Computed values

compound  symmetry  system  observed  functional  net moment [μB per atom]
orthorhombic CsRbCrF6  Cmcm  -  -  r2SCAN  0.22
trigonal WV3S4Te4  P3m1  -  -  r2SCAN+rVV10  0.27
tetragonal Fe5B2Si  I4/mcm  uniaxial strain ε = +1.5% along [001]  unstrained Fe5B2Si (tetragonal Cr5B3-type, I4/mcm): saturation moment per atom = 1.169 μB (powder, 10 K, M(H) magnetisation)  PBEsol  1.09
triclinic Cu3VI6O18  P-1  -  -  PBE+U  0.07
tetragonal CoCu2  I4/mmm  -  -  LDA  0.52
cubic La2TiNiO6  Fm-3m  -  -  r2SCAN  0.20
trigonal CoCuAl  P3m1  -  -  PBE  0.37
Ti3VO8  P-4m2  +1.5% uniaxial strain along [001]  -  LDA  0.08
cubic SrVO3  Pm-3m  -  -  r2SCAN  0.20
monoclinic IrRh2Co3  Cm  applied [010]–[001] shear of +6.75%  -  PBEsol  0.91
monoclinic Bi2Fe4O9  P21/c  -  -  r2SCAN  0.00
trigonal VSnSe4  P-3m1  [11-20] axis strained by +1.5%, remaining dimensions unchanged  -  PBE+D3(BJ)  0.18